DFT results

Crystal & Space group & Functional & Remark & Cell volume per atom [Å³/atom] & experimental value \\
\hline
scheelite-type RbO$_{4}$I & - & MACE-MPA-0 (machine-learned potential) & - & 21.1 & volume 19.04 Å³/atom (diffraction) \\
Rb2SrZn2Se3S & Cm & r2SCAN meta-GGA & - & 29.2 & - \\
alpha-NaVO$_{3}$ & C2/c & MACE-MPA-0 (machine-learned potential) & - & 15.3 & NaVO3 (Cc): volume 13.74 Å³/atom (diffraction) \\
Ca$_{2}$ZnO$_{3}$ & Cmc2$_{1}$ & r²SCAN+D3(BJ) & - & 14.5 & - \\
IrSnSe4 & C2/m & r²SCAN+D3(BJ)-ATM & - & 23.3 & - \\
Ba$_{2}$SrAlO & P4/mmm & HSE06 hybrid DFT & - & 31.2 & - \\
BeZn$_{2}$Hg$_{2}$Te$_{5}$ & P1 & SevenNet-l3i5 (machine-learned potential) & - & 30.8 & - \\
AcLaTl$_{2}$Te$_{2}$Se$_{2}$ & P2/m & r2SCAN meta-GGA & - & 36.9 & - \\
FrAg$_{2}$CuTe$_{2}$ & C2/m & HSE06 hybrid DFT & doubtful: it relaxed to a cell whose proportions differ from the given one's by over 8% & 40.7 & - \\
Sc$_{4}$AlInSe$_{2}$ & P2/m & SevenNet-l3i5 (machine-learned potential) & - & 21.8 & - \\
Ca$_{2}$H$_{3}$Br & P$\bar{3}$m1 & r2SCAN meta-GGA & - & 15.0 & - \\
HfMoSb$_{4}$ & Cm & PET-MAD-S 1.6 (machine-learned potential) & - & 23.2 & - \\
MgIrRhAl & F$\bar{4}$3m & r2SCAN meta-GGA & - & 13.8 & - \\
ZnInGa & C2/m & PET-OMAD-S (machine-learned potential) & - & 19.4 & - \\
V$_{2}$Fe$_{5}$ & I4/mmm & GGA-PBEsol & - & 11.3 & - \\
Sc$_{4}$Pt$_{2}$CuCd & C2/m & GGA-PBEsol & - & 17.9 & - \\